Computed values

Pd5Ag (C2/m) (-1% biaxial strain in the (001) plane) was studied in LDA, where its V/N equals 14 Å³/atom. Ag2Ni (P-3m1) was studied in SOGGA11, where its V/N equals 16 Å³/atom. Within PBEsol, Mn4SSe3 (P-43m) (remark: not the ground state; doubtful) is found to have an E_form of -0.2 eV atom⁻¹. Within PBEsol, Au2GaPb2 (Cmc2_1) (uniaxial [100] strain of -2.25%) is found to have a density of electronic states g(E) within roughly 0.2 eV on either side of the Fermi level of 0.314 states/eV per atom, a strain energy of 1.864 meV/atom and a uniaxial stress (+ tensile, − compressive) of -1.068 GPa. Sr2MgBr6 (C2/m) was studied in SOGGA, where its harmonic mean of the directional hole effective masses equals 1.393 m₀. AlBi2ClS4 (C2/m) (under 1.5 GPa pressure) was studied in HSE06, where its computed minimum direct band gap equals 2.679 eV. Within r²SCAN+rVV10, F6NiTa (C2/m) is found to have an E_form of -2.9 eV atom⁻¹. Ti3Ir2NiGa2Al (Amm2) was studied in PBEsol, where its E_form equals -0.8 eV atom⁻¹. Within r2SCAN, CoGe3La (I4mm) (biaxially strained by -2% in the (001) plane) is found to have a computed band gap of 0.0 eV. When unstrained CoGe3La (I4mm) is measured, the band gap is 0 eV (a metal, no gap). In2NZr6 (P4/mmm) (uniaxial [110] strain of +1%) was studied in PET-OMat-S (machine-learned potential), where its V/N equals 20 Å³/atom. Within r2SCAN, Co2Y3Zn4 (P-6) is found to have an E_form of -0.2 eV atom⁻¹. Within vdW-DF, ScInTa2O8 (P2) (remark: doubtful: it includes the strain energy of another functional's geometry) is found to have an E_form of -3.1 eV atom⁻¹. AlCo3RuTi3 (C222_1) (sheared by +6.75% between the [100] and [010] axes) was studied in r2SCAN, where its net magnetic moment μ equals 0.3 μB/atom. Ti3Sn (Pm-3m) (+0.8% biaxial strain in the (001) plane) was studied in PBEsol+DMFT, where its long-time d-shell moment in the paramagnet (maximum over sites) equals 0.398 μ_B, its highest instantaneous on-site magnetic moment of the d electrons equals 1.705 μ_B and its effective mass enhancement equals 1.356. Within r2SCAN, Al4RhScSn (P4/mmm) is found to have a V/N of 18 Å³/atom. Within PBEsol, AlLa3MnS7 (P6_3) (FM state) is found to have a computed band gap of 0.2 eV. Within MS-B86bl, NiPdSi (P4/nmm) is found to have a density of electronic states g(E) within roughly 0.2 eV on either side of the Fermi level of 0.418 states/eV per atom. Within r2SCAN, anti-K2NiF4-type Bi2Ca4O (+1.5% uniaxial deformation along [100], cell otherwise fixed) is found to have a harmonic mean of the directional hole effective masses of 0.226 m₀, a strain energy of 1.633 meV/atom and a uniaxial stress (+ tensile, − compressive) of 1.456 GPa. Fe2Ni9Si (P4/mmm) was studied in rVV10, where its net magnetic moment μ equals 0.8 μB/atom. AuO2P (Pm) was studied in PBEsol+D3(BJ) (remark: doubtful: the gap is so narrow that the bands may be crossed or inverted), where its computed band gap equals 0.0 eV. Cd2InSbO6 (R3) (+2.25% uniaxial strain along [0001]) was studied in HSE06, where its ⟨ε_⊥⟩ equals -0.548 %. Within r2SCAN, Mg2CdZnSe4 (Cm) is found to have an E_form of -1.1 eV atom⁻¹. Within HSE06, BaSr2MgTe4 (P2/m) (P2/m order with 46% unlike pairs) is found to have a computed band gap of 2.1 eV. Within HSE06, Al2LaO6Ti (P-3m1) is found to have a largest on-site spin moment of 0.912 μ_B. Within PBEsol, TiZr15 (Pm-3m) (remark: without LO-TO splitting) is found to have a highest-frequency Γ mode without LO–TO splitting of 186 cm⁻¹. Cl6HgRbTl (P312) (in the CsHgTlCl6 lattice) was studied in HSE06, where its mean nearest-neighbor separation equals 2.719 Å and its mean bond length between the Rb site and its 6 nearest neighbours equals 3.493 Å. Within r2SCAN, MoS8Sn2Zr (C2/m) is found to have a cell parameter a of 12.62 Å, a b-axis lattice constant of 7.410 Å, a c of 7.133 Å, a crystal density of 4.049 g/cm3, a mean nearest-neighbor separation of 2.491 Å and an angle β between the conventional lattice vectors a and c of 123.1 °. C3CrTiW (P-6m2) (P-6m2 ordering, 14% unlike pairs) was studied in r2SCAN, where its net magnetic moment μ equals 0.1 μB/atom. Within PBEsol, Cu5NiPt4 (P4/mmm) (biaxially strained by +2% in the (001) plane) (remark: doubtful) is found to have a density of electronic states g(E) within roughly 0.2 eV on either side of the Fermi level of 1.092 states/eV per atom, a spin polarization around the Fermi energy of -15.48 % and a largest on-site spin moment of 0.211 μ_B. Within PBEsol, CInMo2 (P6_3/mmc) is found to have a V/N of 14 Å³/atom. Within r2SCAN, C4H4N8O2 (P21/c) (+2.4% uniaxial strain along [001], other dimensions held) (remark: doubtful) is found to have a harmonic mean of the directional hole effective masses of 4.475 m₀. Au2Mg3Y3 (P-62m) was studied in PET-OMat-S (machine-learned potential), where its frequency of the lowest Γ-point optical mode (negative values denote imaginary frequencies) equals 48.81 cm⁻¹.